Computed values

Ga$_{2}$HfZn (P4/mmm) by HSE06 hybrid DFT -> volume 16.4 Å³ per atom
Hg$_{2}$OTe (Cm) by r2SCAN meta-GGA -> volume 24.7 Å³ per atom
AuBHg$_{2}$Se$_{4}$ (I$\bar{4}$) by HSE06 hybrid DFT -> volume 23.8 Å³ per atom
Hg$_{4}$S$_{5}$Se$_{3}$Zn$_{4}$ (P1) by DFT-LDA -> volume 22.6 Å³ per atom
Mo$_{2}$N (P6$_{3}$/mmc) by HSEsol -> volume 11.6 Å³ per atom [lab value: Mo2N (I41/amd): volume 11.76 Å³/atom (diffraction)]
Al$_{4}$N$_{3}$P (Pm) by HSE06 hybrid DFT -> volume 12.4 Å³ per atom
OZn (F$\bar{4}$3m), -1.6% uniaxial strain parallel to [110] by Tersoff (force field) -> volume 11.7 Å³ per atom [lab value: unstrained OZn (P63mc): volume 11.90 Å³/atom (293 K, diffraction)]
GeSSeSn (Pmmn), external pressure of 1 GPa by HSE06 hybrid DFT (remark: doubtful: it relaxed to a cell whose proportions differ from the given one's by over 8%) -> volume 24.1 Å³ per atom
AlC$_{2}$Hf (P4/mmm) by r2SCAN-L -> volume 11.4 Å³ per atom
delafossite AgInO$_{2}$ (R$\bar{3}$m), -2% uniaxial strain parallel to [11$\bar{2}$0] by WC -> volume 14.8 Å³ per atom [lab value: unstrained AgInO2 (R-3m): volume 14.63 Å³/atom (diffraction)]
AgAu$_{2}$Mg$_{2}$Sc$_{2}$Zn (P$\bar{4}$m2) by r2SCAN+SOC -> volume 18.1 Å³ per atom
Ta3Mo2Co (P4/mmm) by PET-OMat-S (machine-learned potential) -> volume 16.1 Å³ per atom
AsGe$_{2}$PRu$_{4}$Sr$_{2}$ (Amm2), +2% equibiaxial strain in (100) by r2SCAN meta-GGA -> volume 19.5 Å³ per atom
Si$_{7}$Zr (Fm$\bar{3}$m) by HSE06 hybrid DFT -> volume 15.0 Å³ per atom
HfO$_{3}$Ra (Pm$\bar{3}$m) by r2SCAN meta-GGA -> volume 15.0 Å³ per atom
PbSSe$_{2}$Sn$_{2}$ (P$\bar{3}$m1) by PET-MAD-S 1.6 (machine-learned potential) -> volume 27.2 Å³ per atom